{"compound": "CaCoCuSi2", "space_group": "I-4m2", "method": "HSE06 hybrid DFT", "calculated band gap [eV]": 0.00}
{"compound": "ScBiO3", "space_group": "C2/m", "experimental value": "ScBiO3 (C2): volume = 13.73 Å³/atom (diffraction)", "method": "N12", "atomic volume [Å³/atom]": 14.0}